First-principles data

Within MS-PBEl, La$_{3}$Sb$_{2}$S (P$\bar{3}$m1) is found to have a density of states within about 0.4 eV of the Fermi level of 0.348 states/eV per atom.
zinc selenide (ZnSe) (Fm$\bar{3}$m) was studied in r2SCAN, where its density of states within about 0.4 eV of the Fermi level equals 0.316 states/eV per atom, its shear modulus (Hill average) equals 41.88 GPa, its Young's modulus (Hill average) equals 107.2 GPa, its elastic constant C11 equals 127.6 GPa, its elastic constant C12 equals 58.28 GPa and its elastic constant C44 equals 47.50 GPa. As measured, ZnSe (F-43m) has a shear modulus of 29.1 GPa and a Young's modulus of 70.3 GPa.
Within PBEsol, a neutral B interstitial in RhIn2 (I4/mcm) (24-atom cell) is found to have a density of states within about 0.4 eV of the Fermi level of 0.466 states/eV per atom.
Within r2SCAN, URhSn (P$\bar{6}$2m) is found to have a density of states within about 0.4 eV of the Fermi level of 0.875 states/eV per atom, a spin polarisation near the Fermi level of 65.15 % and a largest spin moment on one atom of 2.252 μB. In experiments on it, the ordered moment is 2.1 μB (for U, by neutron scattering).